cubic WAg (Pm$\bar{3}$m) (at p = 3 GPa) was studied in r2SCAN+SOC, where its electronic density of states near the Fermi level (within about 0.2 eV) equals 1.164 states/eV per atom and its average electron speed at the Fermi level equals 3.651 10⁵ m/s. rhombohedral KLiTlAs (R3m) was studied in mBEEF, where its calculated E$_{gap}$ equals 0.9 eV. Within r2SCAN+SOC, ZrRuSi (P21/m) is found to have an electronic density of states near the Fermi level (within about 0.4 eV) of 0.554 states/eV per atom. trigonal TiNi$_{2}$Si$_{6}$ (P$\bar{3}$m1) (-1% (0001) biaxial strain) was studied in MACE-MPA-0 (machine-learned potential), where its mean atomic volume equals 14 Å^3/atom. Within r2SCAN meta-GGA, tetragonal SrMg$_{2}$SnGe (I4mm) is found to have a mean atomic volume of 26 Å^3/atom. monoclinic GaAlPSb (P2/m) was studied in LAK, where its calculated E$_{gap}$ equals 0.0 eV. Within RPA@r2SCAN, Al4N2PAs (Pmm2) is found to have an E$_{form}$ of -0.4 eV atom⁻¹. Within CHGNet 0.3.0 (machine-learned potential), SrMnSn (P4/nmm) (at 0.5 GPa) is found to have a mean atomic volume of 28 Å^3/atom. In the lab, SrMnSn (P4/nmm) at ambient pressure shows a volume of 27.89 Å³/atom (diffraction). Within RPA@r2SCAN, cubic CsNa$_{2}$P (Fm$\bar{3}$m) (remark: doubtful: it includes the strain energy of another functional's geometry) is found to have an E$_{form}$ of -0.3 eV atom⁻¹. rhombohedral indium mononitride (R3m) was studied in mBJ, where its electron effective mass equals 0.08 m₀. Experiment gives InN (phase not stated) an electron mass of 0.07 m_e (low doping, approximate). SrScAgTe3 (C2/m) was studied in WC, where its relative total energy (P21/m phase taken as zero) equals 64.53 meV per atom. trigonal MgIr$_{2}$Sn$_{2}$ (P$\bar{3}$m1) was studied in HSE12s, where its mean atomic volume equals 19 Å^3/atom.